layered perovskite Sr2MoO4 (I4/mmm): theory against experiment

Band gap: calculated: optB88-vdW 0.00 eV; r2SCAN-L 0.00 eV; rMGGAC 0.00 eV; vdW-DF 0.00 eV; rSCAN 0.00 eV; rev-vdW-DF2 0.00 eV; HSE06 0.00 eV; PBEsol+U 0.00 eV; PBEsol 0.00 eV; LDA 0.00 eV; WC 0.00 eV; PBE 0.00 eV; r2SCAN 0.00 eV; TPSS 0.00 eV | measured: 0 eV (a metal, no gap)
Lattice constant a: calculated: PBE 3.922 Å; r2SCAN 3.898 Å; PBEsol 3.879 Å | measured: 3.92 Å (K2MgF4 type)
Lattice constant c: calculated: PBE 13.01 Å; PBEsol 12.84 Å; r2SCAN 12.96 Å | measured: 12.859 Å (K2NiF4 type, tetragonal, powder X-ray diffraction); 12.854 Å (powder X-ray diffraction); 12.84 Å (K2MgF4 type)